DFT results

We ran HSE06 on CdGeO3 perovskite (Pnma) and found that its calculated band gap is 2.99 eV.
We ran r2SCAN+D4 on neutral V_I (5-fold site) in vacancy-ordered double perovskite rubidium hexaiodotellurate (P4/mnc) (36-atom simulation cell) and found that its total magnetization of the cell is 1 μB and its maximum local spin moment is 0.395 μB.
We ran rev-vdW-DF2 on a freestanding sheet of Cu₂CrSe₄ (P4̄2m) (layer count 2) and found that its electron affinity (EA) is 4.99 eV.
When La_Ta in wolframite-type gallium tantalate (sublattice concentration 1/8) is calculated with r2SCAN+rVV10, the total magnetization of the cell is 2 μB and the maximum local spin moment is 0.428 μB.
When the (010) surface of In3Al2N2P3 (Imm2) (3.8 Å film) is calculated with r2SCAN+rVV10, the calculated band gap is 0.75 eV.
We ran PBEsol on V₃Fe (P4/mmm) and found that its lattice constant a is 4.077 Å, its length of lattice vector c is 2.879 Å, its D_calc is 7.239 g/cm³, its average nearest-neighbor distance is 2.496 Å and its mean separation ⟨d⟩ between vanadium and its 8 closest neighbors is 2.496 Å.
We ran HISS on a neutral Ti vacancy (site 1 of 2) in Ti3Pt3GeSi2 (Imm2) (36-atom cell) and found that its calculated largest gap near EF is 0.745 eV.
We ran LDA on Te substituting for Sb (site 2 of 4) in CdGa4Sb4Se (Cm) (1 in 12) (remark: doubtful: it includes the strain energy of another functional's geometry) and found that its substitution energy is 0.29 eV.
We ran PBEsol on a (101)-oriented NbRh surface (P4/mmm) (9.1 Å thin film) and found that its specific surface energy is 2.49 J/m^2.
We ran r²SCAN on Ag₅Au₃CuSn₂ (Cm) and found that its mean separation ⟨d⟩ between gold and its 9 closest neighbors is 2.844 Å and its mean separation ⟨d⟩ between silver and its 9 closest neighbors is 2.883 Å.
When neutral V_Pd (site 3 of 3) in ordered LaPd₂As₁.₅P₀.₅ (P4̄m2) (40-site supercell, all Δμ = 0 relative to the elemental phases) is calculated with PET-MAD-S 1.6 (machine-learned potential), the formation energy is 1.30 eV.
We ran MS-PBEl on the (100) surface of WRhPt (I4mm) (6.9 Å film) and found that its WF is 4.58 eV.
We ran SOGGA on a (111)-oriented YbPt₃ surface (Pm3̄m) (7.0 Å thin film) and found that its WF is 4.38 eV.
When Al_Ru in orthorhombic ruthenium diboride (sublattice concentration 1/8) is calculated with r²SCAN, the D(E) averaged from about 0.4 eV below to about 0.4 eV above EF is 0.254 states/eV per atom.
When ScAuCuGa (F4̄3m) is calculated with PET-OMAD-S (machine-learned potential), the formation enthalpy is -0.52 eV atom⁻¹.
When neutral V_Ga (site 5 of 5) in ordered GaP₀.₁₂₅As₀.₈₇₅ (Pmm2) (32-site supercell, all Δμ = 0 relative to the elemental phases) is calculated with HSE06 (remark: doubtful: it includes the strain energy of another functional's geometry), the formation energy is 4.59 eV.
When As_Ge (next to 4 Ni, 4 Pd and 1 Ti) in TiPdNi₂Ge₂ (P4mm) (sublattice concentration 1/8) is calculated with optB88-vdW, the D(E) averaged from about 0.4 eV below to about 0.4 eV above EF is 0.912 states/eV per atom, the spin polarization near the Fermi level is -1.23 %, the total magnetization of the cell is 0.881 μB and the maximum local spin moment is 0.106 μB.
In experiments on LaBr2 (P63/mmc), the volume is 33.71 Å³/atom (diffraction). We ran rev-vdW-DF2 on lanthanum dibromide (R3m) and found that its volume is 33.2 Å3/atom.
We ran HSE06 on neutral Seᵢ in ordered Cd₀.₁₂₅Hg₀.₁₂₅Zn₀.₇₅Se (P4̄2m) (32-site supercell, all Δμ = 0 relative to the elemental phases) (remark: doubtful: it includes the strain energy of another functional's geometry) and found that its formation energy is 2.14 eV.
We ran HSE06 on neutral V_Mg in MgPbSnS₃ (P3m1) (24-site supercell, all Δμ = 0 relative to the elemental phases) and found that its formation energy is 2.41 eV.
We ran PBEsol on Y₂Zn₂Al (P4/mbm) and found that its formation enthalpy is -0.41 eV atom⁻¹.
When Si_Al in L12 titanium trialuminide (Pm3̄m) (sublattice concentration 1/48) is calculated with PBEsol, the substitution energy is 0.22 eV.
When Ti4CuBi2 (I4/mcm) is calculated with PET-MAD-S 1.6 (machine-learned potential), the volume is 19.6 Å3/atom.
We ran PET-OMAD-S (machine-learned potential) on Lu₃Sc₃Ru₄Al₂ (I4/mmm) and found that its bulk modulus is 108 GPa.
When W2V2S7Se (P1) is calculated with r2SCAN+D3(BJ), the D(E) averaged from about 0.4 eV below to about 0.4 eV above EF is 0.196 states/eV per atom, the spin polarization near the Fermi level is -51.86 % and the maximum local spin moment is 0.941 μB.
We ran r2SCAN+D3(BJ) on a freestanding sheet of InSb₃S₆ (P2₁/m) (layer count 2) (remark: doubtful: the cells may differ in a second way, such as a distortion that only some of them made, so their differences needn't come from the stated change) and found that its me* is 0.37 mₑ.
We ran HISS on Pb_Ga in Y₃Pd₄Ga₄ (C2/m) (sublattice concentration 1/12) and found that its D(E) averaged from about 0.4 eV below to about 0.4 eV above EF is 0.419 states/eV per atom.
When neutral V_Fe in TiMnFePt (F4̄3m) (32-site supercell, all Δμ = 0 relative to the elemental phases) is calculated with r²SCAN (remark: doubtful: it includes the strain energy of another functional's geometry), the formation energy is 0.48 eV.
When Bi_Ge in IrNiGe₂Si₂ (R3̄m) (sublattice concentration 1/8) is calculated with revTPSS (remark: doubtful: it includes the strain energy of another functional's geometry), the substitution energy is 1.69 eV.
We ran SOGGA on a (010)-oriented WRuCu₂Al₆ surface (Amm2) (4.3 Å thin film) and found that its WF is 4.27 eV.
We ran HSE06 on neutral V_In (site 2 of 3) in Au₄In₇Bi (P4̄3m) (24-site supercell, all Δμ = 0 relative to the elemental phases) (remark: doubtful: it includes the strain energy of another functional's geometry) and found that its formation energy is 1.03 eV.
When a (112̄0)-oriented Zr₂WVC₄ surface (R3m) (7.9 Å thin film) is calculated with HSE06, the D(E) averaged from about 0.2 eV below to about 0.2 eV above EF is 0.261 states/eV per atom.